DFT results

| Crystal | Symmetry | Case | Functional | Remark | Mean atomic volume [A^3/atom] | observed |
|---|---|---|---|---|---|---|
| CoPt2 | I4/mmm | -1% biaxial strain in the (001) plane | MEAM (force field) | - | 14 | - |
| RaN2 (radium nitride) | C2/c | biaxial ε∥ = -1.5%, (010) plane | DFT-PBEsol | - | 19 | - |
| MgZn3C4N8 | R-3m | - | DFT-r2SCAN | - | 11 | - |
| RbKH2I4 | I422 | -1.5% uniaxial strain along [100] | DFT-HSE06 | - | 38 | - |
| CsGaTe2 | Ama2 | - | DFT-r2SCAN | - | 47 | CsGaTe2 (C2/c): volume = 38.40 Å³/atom (diffraction) |
| Cu4Zn2SiGeS8 | Amm2 | - | DFT-r2SCAN | - | 18 | - |
| Ru5InAl4 intermetallic | P4/mmm | - | MACE-MPA-0 (machine-learned potential) | - | 14 | - |
| C16H6F4N2O2 | P21/c | at p = 2 GPa | r2SCAN+D3(BJ) | - | 9 | C16H6F4N2O2 (P21/c) at ambient pressure: volume = 10.29 Å³/atom (100 K, diffraction) |
| Ba2Mg4CoPt intermetallic | Amm2 | Amm2 ordering, 67% unlike pairs | DFT-PBEsol | - | 25 | - |
| Sc2CoIn intermetallic | P4/mmm | - | DFT (LDA) | doubtful | 18 | - |
| Ge3Si4C3 | Cm | +0.5% biaxial strain in the (100) plane | DFT-PBEsol | - | 14 | - |
| LiMg3Hf4Co6 intermetallic | Pm | - | DFT-r2SCAN | - | 16 | - |
| LiNbO3-type zinc tin trioxide | R3c | biaxial ε∥ = -0.75%, (11-20) plane | DFT-HSE06 | - | 11 | - |
| Hg2Be3Se3Te2 | Cm | - | DFT-r2SCAN | - | 24 | - |
| Rh4Ru | R-3m | - | DFT-PBEsol | - | 13 | - |
| SiGe | P-6m2 | biaxial ε∥ = +1.5%, (10-10) plane | DFT-PBEsol | - | 22 | - |
| La2PdAs2 | P63/mmc | +1% biaxial strain in the (0001) plane | DFT-r2SCAN | - | 26 | - |
| Zn2SeTe | R3m | R3m ordering, 12% unlike pairs | DFT-PBEsol | - | 25 | - |
| Sr3NiO4 (strontium nickel oxide) | Pm-3m | - | DFT-PBEsol | not the ground state | 15 | - |
| TaNb2Mo8 | C2/m | +2% biaxial strain in the (001) plane | DFT-HSE06 | - | 16 | - |
| BaBiO3 | Pm-3m | - | DFT (LDA) | - | 16 | BaBiO3 (C2/m): volume = 16.51 Å³/atom (diffraction) |
| Pb4Zn2Se3Te3 | C2/m | at p = 3 GPa | SOGGA | - | 26 | - |
| CaPbSn2O6 (calcium lead tin oxide) | Pmm2 | - | DFT-PBEsol | - | 13 | - |
| GaLuO3 (gallium lutetium oxide) | P2/m | - | DFT-r2SCAN | - | 19 | - |
| WSSe | P-6m2 | biaxial ε∥ = +0.5%, (0001) plane | r2SCAN+D3(BJ) | - | 19 | - |
| In3GaAsSb3 | R3m | biaxial ε∥ = +1.6%, (10-10) plane | DFT-r2SCAN | - | 33 | - |
| Na2CrO4 | R-3 | -0.5% biaxial strain in the (0001) plane | DFT-r2SCAN | - | 15 | unstrained Na2CrO4 (Cmcm): volume = 13.84 Å³/atom (diffraction) |
| elemental silicon | - | - | MS2 | - | 20 | volume = 20.02 Å³/atom (298 K, diffraction) |
| CaLaMn4As4 (calcium lanthanum manganese arsenide) | P4/mmm | - | SevenNet-0 (machine-learned potential) | - | 18 | - |
| CsBiSSe | R3m | - | DFT-PBEsol | - | 31 | - |
| Ti2InAl intermetallic | P4/mmm | biaxial ε∥ = -0.8%, (100) plane | MACE-MPA-0 (machine-learned potential) | - | 17 | - |
| BaInCuS3 (barium indium copper sulfide) | Cmcm | - | WC | - | 22 | - |